DFT results

- Fe3Co6Ni2Pd4 (space group Cm), Cm order with 67% unlike pairs: DFT (r2SCAN) E_form 0.05 eV atom⁻¹
- CaF₂ (space group P6₃/mmc, #194), at 8 GPa: TASK calculated minimum direct band gap 8.709 eV [experiment: CaF2 (Fm-3m) at ambient pressure: smallest direct gap 12.1 eV (far-UV reflectance)]
- C₅FeSe₅ (space group C2/c, #15): r²SCAN+rVV10 unit cell dimension a 13.57 Å, lattice constant b 7.678 Å, c lattice constant 11.35 Å, mass density 3.138 g/cc, mean distance to the closest neighbouring atom 1.692 Å, conventional-cell β 113.9 °
- β-acetonitrile (C₂H₃N), at 4 GPa: GLLB-SC hole effective mass mh* harmonically averaged over directions 1.482 m₀
- Mo₄Ti₃ (space group I4/mmm, #139), +0.8% biaxial strain in the (001) plane: MS-PBEl DOS within ~0.2 eV of EF 1.045 states/eV per atom
- ZnRu₃Nb₈ (space group P4/mmm, #123): MACE-MPA-0 (machine-learned potential) C44 43.62 GPa, isotropic Poisson ratio (VRH) 0.401, longitudinal acoustic velocity (polycrystalline average) 5.190 km/s, transverse elastic wave velocity in the polycrystal 2.107 km/s, θD^el 277.7 K
- GaInAu₂S₄ (space group P222₁, #17): DFT (PBEsol) V/N 22.1 Å3/atom
- V₂Ca₂N₃ (space group C2/m, #12), on the lattice of Ca2Fe2N3: PBEsol+DMFT largest long-lived d-shell local moment in the paramagnetic state 0.156 Bohr magnetons, max. instantaneous d moment 1.721 Bohr magnetons, ratio of the quasiparticle effective mass to the band mass 1.214
- LiScPb2O6 (space group R3), on the lattice of LiTiPb2O6: MS-B86bl calculated minimum direct band gap 1.345 eV
- SrBaO₂ (space group P4/mmm, #123): MACE-MPA-0 (machine-learned potential) C44 41.65 GPa, isotropic Poisson ratio (VRH) 0.254, longitudinal acoustic velocity (polycrystalline average) 4.929 km/s, transverse elastic wave velocity in the polycrystal 2.832 km/s, θD^el 346.0 K
- Zn₅SeTe₄ (space group Cm, #8), +3% uniaxial strain along [001]: DFT (r2SCAN) V/N 27.8 Å3/atom
- TiTa2Mo5 (space group I4/mmm), +0.8% uniaxial strain along [110]: DFT (r2SCAN) unit cell dimension a 6.383 Å, c lattice constant 6.370 Å, mass density 11.38 g/cc, mean distance to the closest neighbouring atom 2.750 Å, minimum first-shell distance around Mo 2.750 Å, longest Mo–neighbour distance in the first coordination sphere 2.774 Å
- B5N3PAs (space group Imm2): DFT (r2SCAN) unit cell dimension a 2.865 Å, lattice constant b 2.877 Å, c lattice constant 20.23 Å, mass density 4.022 g/cc, mean distance to the closest neighbouring atom 1.730 Å
- Zn₃CdSe₃Te (space group Imm2, #44): B3PW91 calculated E_gap 1.76 eV
- SnIr₇ (space group Fm-3m, #225): rMS-RPBEl E_form 0.03 eV atom⁻¹
- Y4FeRuCo2 (space group Pm): optB88-vdW DOS within ~0.2 eV of EF 0.986 states/eV per atom, DOS spin polarization near EF -31.66 %, maximum local spin moment 1.299 Bohr magnetons